Calculated properties

At the rVV10 level, GeTe (space group Cmc21) (on the lattice of SiTe) shows a lowest optical phonon at the zone centre (negative if imaginary) of 15.66 cm⁻¹. At the Stillinger-Weber (force field) level, 4H-ZnS (space group P63mc) (+1.2% biaxial strain in the (0001) plane) shows an energy relative to the unstrained cell of 1.615 meV/atom and a mean in-plane stress, positive in tension of 1.089 GPa. At the r2SCAN meta-GGA level, In4AlGaN6 (indium aluminum gallium nitride) (space group #6) shows a calculated band gap of 0.52 eV. At the r2SCAN meta-GGA level, Y3Al (space group Pm-3m) shows a formation energy of -0.20 eV per atom. At the rVV10 level, Ge5SnS5Te (space group #156) shows a lattice constant c of 23.47 Å, a density of 4.260 g/cm³, a mean distance to the nearest neighbour of 2.625 Å, a shortest distance from Sn to its first shell of neighbours of 2.939 Å and a longest distance from Sn to its first shell of neighbours of 2.939 Å. At the r2SCAN meta-GGA level, LuAlCO (space group #186) (remark: doubtful) shows a lattice thermal conductivity along the c axis at 300 K of 18.51 W/(m K). According to DFT (PBEsol), L12 Au3Cu (-1.5% uniaxial strain along [111]) has a volume of 15.7 Å³ per atom. As measured, unstrained Au3Cu (Pm-3m) has a volume of 15.58 Å³/atom (diffraction). According to GFN1-xTB (tight binding), Be4Se3O (space group P-43m) (+1% uniaxial strain along [110]) has an energy relative to the unstrained cell of 0.729 meV/atom and a uniaxial stress, positive in tension of 1.586 GPa. According to HSE06 hybrid DFT, Cu2CdZnO4 (copper cadmium zinc oxide) (space group #121) has a formation energy of -0.75 eV per atom. At the optB88-vdW level, Ga2AlB2N5 (space group #44) shows a formation energy of -0.89 eV per atom. According to DFT-LDA, YSH (space group #194) (+2% biaxial strain in the (11-20) plane) has an energy relative to the unstrained cell of 7.045 meV/atom and a mean in-plane stress, positive in tension of 4.303 GPa. According to HSE06 hybrid DFT, Ga3AlP2As2 (space group #156) (+2.4% uniaxial strain along [1-100]) has a calculated band gap of 1.60 eV. At the DFT (PBEsol) level, intermetallic MgZr2Rh (space group #99) (at 3 GPa) shows a lowest optical phonon at the zone centre (negative if imaginary) of 132.8 cm⁻¹. At the HSE06 hybrid DFT level, Cs2BaSrCl6 (cesium barium strontium chloride) (space group #83) shows a density of 3.045 g/cm³, a mean distance to the nearest neighbour of 3.047 Å, a lattice constant a of 8.037 Å, a lattice constant c of 5.939 Å, a mean distance from Sr to its 6 nearest neighbours of 2.905 Å and a mean distance from Ba to its 6 nearest neighbours of 3.015 Å. At the r²SCAN+D3(BJ) level, Si5GeP6 (space group #8) (remark: doubtful) shows a mean electron effective mass of 0.39 electron masses. At the r2SCAN meta-GGA level, Ga2AlN2As (space group #156) (at 2 GPa) shows a volume of 14.1 Å³ per atom. At the r2SCAN meta-GGA level, InSc2Zr (space group P4/mmm) shows a density of 5.308 g/cm³, a mean distance to the nearest neighbour of 3.122 Å, a lattice constant a of 3.343 Å, a lattice constant c of 8.282 Å and a mean distance from the In site to its 12 nearest neighbours of 3.182 Å. According to optB88-vdW, RbPtO6Cl (space group #149) (-1% uniaxial strain along [0001]) has an energy relative to the unstrained cell of 0.294 meV/atom and a uniaxial stress, positive in tension of -0.633 GPa. According to r2SCAN meta-GGA, YCuSe2 (yttrium copper selenide) (space group #62) (remark: without LO-TO splitting) has a highest zone-center phonon frequency of 251 cm⁻¹. According to HSE06+D3(BJ), LiS8 (space group C2/m) (remark: without LO-TO splitting) has a highest zone-center phonon frequency of 741 cm⁻¹. According to HSE12, BaSrZn2Si2 (barium strontium zinc silicide) (space group #164) has an elastic constant C44 of 36.50 GPa, a Poisson's ratio (Hill average) of 0.180, a longitudinal speed of sound in a polycrystal of 4.836 km/s, a transverse speed of sound in a polycrystal of 3.020 km/s and an elastic Debye temperature of 336.4 K. According to PET-OMat-S (machine-learned potential), ScGaAlN3 (scandium gallium aluminum nitride) (space group #156) (+1% uniaxial strain along [1-100]) has an energy relative to the unstrained cell of 1.027 meV/atom and a uniaxial stress, positive in tension of 3.215 GPa. At the r2SCAN meta-GGA level, Ra2YBiO6 (radium yttrium bismuth oxide) (space group #12) (remark: doubtful) shows a static dielectric constant of 23.9. According to r2SCAN meta-GGA, Sn2OFBr (space group #67) has a mean electronic relative permittivity of 5.562 and a long-wavelength refractive index (mean over directions) of 2.358. At the PET-OMAD-S (machine-learned potential) level, Sc3S (space group Cmcm) (remark: without LO-TO splitting) shows a highest zone-center phonon frequency of 295 cm⁻¹. According to vdW-DF-cx+U, AlGaNb2O8 (aluminum gallium niobium oxide) (space group #8) (remark: doubtful) has a mean electron effective mass of 1.43 electron masses. According to DFT (PBEsol), AgZr3 (space group I4/mmm) (on the lattice of MgZr3) has a resistivity times mean free path, ρλ (in the basal plane) of 12.53 10⁻¹⁶ Ω m² and a resistivity times mean free path, ρλ (along c) of 12.76 10⁻¹⁶ Ω m². At the HSE06+D3(BJ) level, Sn2GeS3Se3 (space group P3m1) shows an elastic constant C13 of 16.37 GPa, an elastic constant C33 of 40.77 GPa, an elastic constant C44 of 13.48 GPa and a Poisson's ratio (Hill average) of 0.251. At the DFT (PBEsol) level, Fe6ZnSi (iron zinc silicide) (space group #123) (on the lattice of Fe6SnSi) shows a calculated band gap of 0.00 eV. According to HSE06 hybrid DFT, antifluorite Mg2C has a volume of 13.2 Å³ per atom. According to SCAN, intermetallic Li3Tl (space group #225) has a volume of 17.7 Å³ per atom. Experimentally, Li3Tl (Fm-3m) has a volume of 18.55 Å³/atom (diffraction). At the r2SCAN meta-GGA level, MgZn2SeTe2 (space group P3m1) shows a volume of 28.2 Å³ per atom.